Computed values

| Compound | Space group | System | Method | Calculated band-gap energy [eV] | experimental value |
|---|---|---|---|---|---|
| CrPd12Sn3 | P4/mmm | - | PBEsol+DMFT | 0.0 | - |
| WCrSi4C6 | P3m1 | +1.6% biaxial strain in the (0001) plane | DFT (PBEsol) | 0.0 | - |
| C2MgN2Se2 | P21/c | external pressure of 4.5 GPa | HSE06+D3 | 3.7 | - |
| TiMo2S8 | P-3m1 | - | GFN1-xTB (tight binding) | 0.6 | - |
| MnHgBr2 | C2/m | - | PBEsol+U | 2.1 | - |
| Mg2AgAlS4 | I-4 | - | HSE06 hybrid DFT | 3.5 | - |
| Pd3Mn7 | C2/m | - | HSE03 | 0.0 | - |
| ullmannite-type IrBiSe | - | - | WC | 0.6 | - |
| Li3Ge | Fm-3m | - | WC | 0.0 | - |
| PbTe | P63/mmc | - | DFT-LDA | 0.0 | PbTe (Fm-3m): band gap = 0.31 eV (direct) |
| Na2GeI4 | I4/mmm | - | evGW0@r2SCAN | 1.5 | - |
| AgCuZnSnSe4 | P1 | - | HSE12 | 1.3 | AgCuZnSnSe4 (alloy, I-4): band gap = 1.12 eV (film) |
| MnFeGe | Pmmn | biaxially strained by +1.6% in the (001) plane | optB88-vdW | 0.0 | - |
| rock-salt ScBi | - | - | HISS | 0.0 | - |
| Co4AgTi5 | P4/mmm | - | DFT (PBEsol) | 0.0 | - |
| LaLiCu2Ni2 | P-3m1 | biaxially strained by +1% in the (10-10) plane | N12 | 0.0 | - |